{"compound": "RhGa6", "space_group": "Ccce", "method": "DFT (PBEsol)", "theoretical density [g/cm3]": 7.49, "energy above the convex hull of competing phases [meV per atom]": 32, "electronic DOS g(EF) [per eV per atom]": 0.31}
{"compound": "HgGe4O2N4", "space_group": "P-6", "system": "temperature: 300", "method": "Boltzmann equation in PET-MAD, on a structure that the potential relaxed and DFT didn't", "average κL at 300 K (MLIP, BTE) [W/(m·K)]": 8.35, "lattice thermal conductivity along the most conductive direction at 300 K from the Boltzmann transport equation with a machine-learned potential [W/(m·K)]": 20.91, "MLIP-BTE phonon thermal conductivity at 300 K, minimised over all directions [W/(m·K)]": 2.07, "κL,max/κL,min at 300 K (MLIP, BTE)": 10.10, "orientation-averaged phonon thermal conductivity at 300 K excluding phonon-isotope scattering (BTE with MLIP force constants) [W/(m·K)]": 8.96, "average phonon linewidth-to-frequency ratio at 300 K from the Boltzmann transport equation with a machine-learned interatomic potential [%]": 7.62}
{"compound": "KDyS2", "space_group": "R-3m", "method": "r2SCAN meta-GGA", "mean atomic volume [Å³/atom]": 25.8, "expt.": "volume = 25.68 Å³/atom (294 K, diffraction)"}
{"compound": "SbOCl", "space_group": "R-3", "method": "r2SCAN+rVV10", "mean atomic volume [Å³/atom]": 23.9, "expt.": "SbOCl (P21/c): volume = 22.66 Å³/atom (diffraction)"}
{"compound": "CaY2ReIrH12", "space_group": "R3m", "method": "r2SCANh", "calculated band gap Eg [eV]": 2.56}
{"compound": "MgCo2O4", "space_group": "P2/m", "method": "r2SCAN meta-GGA", "modulus of rigidity [GPa]": 111, "Young's modulus of elasticity [GPa]": 275}
{"compound": "rock-salt LaP", "space_group": "Fm-3m", "method": "HSE06 hybrid DFT", "net magnetic moment μ [μ_B/atom]": 0.00}
{"compound": "CsPt2S3", "space_group": "R-3m", "system": "(0001) surface plane", "method": "r2SCAN+rVV10", "ionization energy [eV]": 3.14}
{"compound": "Sc2TeO6", "space_group": "P42/mnm", "method": "HSE06 hybrid DFT", "calculated minimum direct band gap [eV]": 4.35}
{"compound": "BaBi2O4", "space_group": "P-1", "method": "r2SCAN+rVV10", "mean atomic volume [Å³/atom]": 18.6}
{"compound": "V3W", "space_group": "Pm-3n", "system": "(211) surface plane", "method": "r2SCAN meta-GGA", "E_surf [J m-2]": 2.91}
{"compound": "PtO2", "space_group": "R-3m", "method": "r2SCAN+D4", "bulk elastic modulus [GPa]": 86, "expt.": "PtO2 (Pa-3): bulk modulus = 314 GPa"}